DFT results

| Formula | Space group | Case | experiment | Method | Cell volume per atom [Å³/atom] |
|---|---|---|---|---|---|
| GaAl2BP4 | No. 156 | under biaxial strain of +1.5% in the (0001) plane | - | SevenNet-0+D3(BJ) (machine-learned potential) | 18.1 |
| HfZr2S2Se4 | No. 156 | under biaxial strain of -1.5% in the (0001) plane | - | PET-OMAD-S+D3(BJ) (machine-learned potential) | 21.3 |
| ScNi4In | No. 65 | - | - | DFT-r2SCAN | 14.3 |
| Sr4CdS5 | No. 139 | - | - | DFT-HSE06 | 26.1 |
| Hg5STe4 | No. 160 | - | - | PET-MAD-S 1.6 (machine-learned potential) | 33.6 |
| Nb4Au | I4/m | - | - | PET-OMAD-S (machine-learned potential) | 17.4 |
| SrZn2Ag3 | P6/mmm | - | - | MACE-MPA-0 (machine-learned potential) | 21.3 |
| WC-type RuB | - | - | - | optB88-vdW | 10.2 |
| La2CoNiSe6 | No. 148 | - | - | DFT-HSE06 | 21.3 |
| Ru7Rh | No. 225 | - | - | PET-OMat-S (machine-learned potential) | 13.8 |
| ScRu3B2 | No. 191 | - | - | GAM | 12.5 |
| YLaAgCu | F-43m | - | - | r²SCAN+SOC | 24.4 |
| SrRhSn | No. 129 | - | - | DFT-PBEsol | 25.0 |
| Ga5Al3As8 | No. 160 | - | - | DFT-r2SCAN | 22.8 |
| SiC | No. 136 | -3% axial strain in the [100] direction | unstrained SiC (24-layer polytype, R3m): volume = 10.37 Å³/atom (diffraction) | Tersoff (force field) | 10.3 |
| Pt5Se6Te4 | No. 156 | - | - | BEEF-vdW | 23.8 |